Simulation summary

When BeTiB [P-6m2] is calculated with PBE, the lattice constant a is 3.275 Å, the lattice constant c is 3.152 Å, the density is 3.838 g/cm³, the mean distance to the nearest neighbour is 2.081 Å and the shortest distance between two atoms is 1.891 Å. We ran PBE on Ta6CN2 [P-31m] and found that its calculated band gap is 0.00 eV. When 2H-molybdenum ditelluride [P63/mmc] is calculated with PBEsol, the electron effective mass is 0.49 m_e. We ran PBEsol on dinickel silicide (Ni2Si) [Fm-3m] and found that its density of states within about 0.2 eV of the Fermi level is 0.708 states/eV per atom and its mean Fermi velocity is 4.357 10⁵ m/s. When an ultrathin sheet of α-germanium selenide [Pnma] (thickness of 4 layers) is calculated with LDA, the calculated smallest direct gap is 0.908 eV. In the lab, GeSe (Pnma) shows a smallest direct gap of 1.52 eV (nanostructure, 4 layers, diffuse reflectance). When the (100) surface of In2Ga3PAs4 [I-4m2] (8.2 Å film) is calculated with PBE+D3(BJ), the electron affinity is 3.91 eV. When a B_{C} center (next to 1 Si) in PbSi2C3 [P63mc] (1 in every 18 substituted) is calculated with r²SCAN (remark: doubtful), the net spin moment of the cell is 0.235 μB and the largest spin moment on one atom is 0.035 μB. When the (11-20) surface of ScInN2 [R-3m] (4.9 Å film) is calculated with PBE, the surface energy is 2.10 J/m2. When InGa2Al3N6 [Cm] is calculated with WC, the calculated widest gap near the Fermi level is 2.063 eV and the calculated gap between filled and empty levels is 2.063 eV. We ran LDA on a neutral V_{Ge} center (4-fold site) in GeSi2N4 [R3m] (28-site supercell, all Δμ = 0 relative to the elemental phases) and found that its formation energy is 8.78 eV. We ran RPBE on zinc-blende indium nitride(110) surface (14.3 Å thick) and found that its electron affinity is 4.70 eV. As measured, InN (P63mc) has an electron affinity of 5.8 eV. We ran PBE on a neutral Se vacancy in zinc-blende CdSe [F-43m] (32-atom cell) and found that its mean outward shift of the defect site's first shell of neighbours is -0.407 Å and its largest shift of a host atom is 0.407 Å. When weberite-type La3TaO7 [Cmcm] is calculated with PBEsol, the formation energy is -3.47 eV/atom. When TiNb2Al9 [C2/m] is calculated with PBE, the density of states within about 0.4 eV of the Fermi level is 0.271 states/eV per atom. When TaMn2Al [Fm-3m] is calculated with SevenNet-l3i5 (machine-learned potential), the formation energy is -0.34 eV/atom. When a neutral Li_{i} center in NaAgO [I4/mmm] (36-site supercell, all Δμ = 0 relative to the elemental phases) is calculated with PBEsol+D3 (remark: doubtful: it includes the strain energy of another functional's geometry), the formation energy is -1.36 eV. We ran PBEsol on antifluorite lithium sulfide(111) surface [Fm-3m] (16.4 Å thick) and found that its electron affinity is 1.17 eV. When WMo2ReS8 [Pm] is calculated with LDA, the calculated band gap is 0.00 eV. We ran RPBE on Ge substituting for C in a sheet of C (1 in 32) and found that its ionization potential is 4.35 eV. We ran PET-OMat-S (machine-learned potential) on the (001) surface of Ni [Fm-3m] (5.3 Å film) and found that its surface energy is 2.46 J/m2. As measured, Ni (Fm-3m) has a mean surface energy of 2.28 J/m² (crystal-vapor). When a neutral C vacancy in ScZr2CN2 [P3m1] (24-atom cell) is calculated with PBEsol, the mean outward shift of the defect site's first shell of neighbours is 0.084 Å and the largest shift of a host atom is 0.091 Å. We ran PBEsol on a neutral Zn_{Mg} center in MgZn3O4 [Pm] (32-site supercell, all Δμ = 0 relative to the elemental phases) and found that its formation energy is 2.47 eV. We ran MACE-MPA-0 (machine-learned potential) on YNbO4 [P21] and found that its volume is 12.5 Å³/atom. In experiments on YNbO4 (C2/c), the volume is 12.22 Å³/atom (diffraction). When the (110) face of mercury telluride (HgTe) [F-43m] (11.5 Å thick) is calculated with r²SCAN, the calculated smallest direct gap is 0.619 eV. When bulk HgTe (zincblende, F-43m) is measured, the band gap is 0.0 eV (298 K, zero-gap, direct).